Computed values

La2PtZn3Ga4 (P-4m2, tetragonal), neutral Ga vacancy (V_Ga) (site 2 of 3), 40-atom cell by HSE => density of states within about 0.4 eV of the Fermi level 0.390 states/eV per atom
NbPt6In (P4/mmm) by HSE => density of states within about 0.4 eV of the Fermi level 0.197 states/eV per atom
Nb3S (Pm-3n, cubic) by r²SCAN => density of states within about 0.4 eV of the Fermi level 0.520 states/eV per atom
C15 TaCo2 (Fd-3m) by LDA => density of states within about 0.4 eV of the Fermi level 1.518 states/eV per atom, largest spin moment on one atom 0.000 μB
HfZr2CN2 (I4/mmm, tetragonal), P substituting for C (P_C), 1 in 5 by AM05 => density of states within about 0.4 eV of the Fermi level 0.286 states/eV per atom
PtNi2Te3Se2S (P1, triclinic) by rev-vdW-DF2 => density of states within about 0.4 eV of the Fermi level 0.476 states/eV per atom, energy of mixing from PtNi2Te3Se3 and PtNi2Te3S3 in the R3 structure 2.005 meV/atom
La2RuFeSi4 (Amm2, orthorhombic), neutral Ru vacancy (V_Ru), 32-atom cell by r²SCAN => density of states within about 0.4 eV of the Fermi level 0.520 states/eV per atom
NiAl2O4 (I41/amd, tetragonal), Ta substituting for Al (Ta_Al), 1 in 8 by TM => density of states within about 0.4 eV of the Fermi level 0.197 states/eV per atom, spin polarisation near the Fermi level -99.45 %, net spin moment of the cell 6 μB, largest spin moment on one atom 1.485 μB
Sr3In7Ga4 (P-1, triclinic) by optB88-vdW => density of states within about 0.4 eV of the Fermi level 0.365 states/eV per atom
Nb3AlC2N2 (P3m1), neutral Nb vacancy (next to 4 C), 32-atom cell by rev-vdW-DF2 => density of states within about 0.4 eV of the Fermi level 0.427 states/eV per atom
Ca2Pd4Ge3Si (P-4m2, tetragonal), neutral Pd vacancy (V_Pd) (site 3 of 3), 30-atom cell by HSE => density of states within about 0.4 eV of the Fermi level 0.368 states/eV per atom
L12 MnPt3 (Pm-3m) by HSEsol => density of states within about 0.4 eV of the Fermi level 0.504 states/eV per atom, spin polarisation near the Fermi level 8.06 %, largest spin moment on one atom 4.286 μB [observed: ordered moment = 3.6 μB (for Mn, 77 K, neutron diffraction with magnetization)]
Hf2ZrTaS8 (P2/m, monoclinic), neutral S vacancy (V_S) (site 4 of 4), 24-atom cell by r²SCAN => density of states within about 0.4 eV of the Fermi level 0.216 states/eV per atom
Co6BGe2 (P-62m, hexagonal), neutral B on the Ge site (B_Ge), 27-atom cell by r2SCAN+rVV10 => density of states within about 0.4 eV of the Fermi level 0.739 states/eV per atom, spin polarisation near the Fermi level -67.00 %, net spin moment of the cell 22.73 μB, largest spin moment on one atom 1.496 μB
Pt2NiCu5 (Pbam, orthorhombic), neutral Ni vacancy (V_Ni), 32-atom cell by HSE => density of states within about 0.4 eV of the Fermi level 0.340 states/eV per atom
VB3 (C2/m, monoclinic) by WC => density of states within about 0.4 eV of the Fermi level 0.190 states/eV per atom